Computed values

BaTe3 (P-421m) by DFT (PBE) => Voigt–Reuss–Hill shear modulus 15.37 GPa, Young's modulus (Voigt–Reuss–Hill average) 38.03 GPa, elastic constant C11 42.43 GPa, elastic constant C12 26.76 GPa, elastic constant C13 12.59 GPa
Rb2SeCl3I3 (R3m), at 2 GPa by DFT (PBEsol) => volume per atom 31.0 Å3/atom
Re3Ir (I4/mmm), +1% biaxial strain in the (001) plane by DFT (PBE) => density of states within about 0.2 eV of the Fermi energy 0.774 states/eV per atom, mean carrier speed at the Fermi energy 5.539 10⁵ m/s, strain energy per atom 5.412 meV per atom, ⟨σ_∥⟩ (tension positive) 5.592 GPa
B4 magnesium oxide by DFT (r2SCAN) => E_form -2.86 eV atom⁻¹; vs measured: MgO (NaCl type, Fm-3m): formation enthalpy = -601.7 kJ/mol, or -3.118 eV/atom (298 K)
strontium metaniobate (P4/mmm), +0.75% biaxial strain in the (001) plane by PET-OMat-S (machine-learned potential) => volume per atom 14.5 Å3/atom; vs measured: unstrained SrNb2O6 (P21/c): volume = 13.18 Å³/atom (diffraction)
3C-silicon carbide, -1% biaxial strain in the (001) plane by PET-MAD-S 1.6 (machine-learned potential) => volume per atom 10.2 Å3/atom; vs measured: unstrained SiC (F-43m): volume = 10.35 Å³/atom (diffraction)
HfZrSi2O8 (C222), on the lattice of HfZrTi2O8 by DFT (PBE) => calculated lowest direct band-gap energy E_dir 3.407 eV
chalcopyrite CuGaSe2 (I-42d), -1.2% biaxial strain in the (001) plane by PBE+D3(BJ) => calculated E_g 0.15 eV; vs measured: CuGaSe2 (I-42d): band gap = 1.66 eV (bulk sample grown by CVD)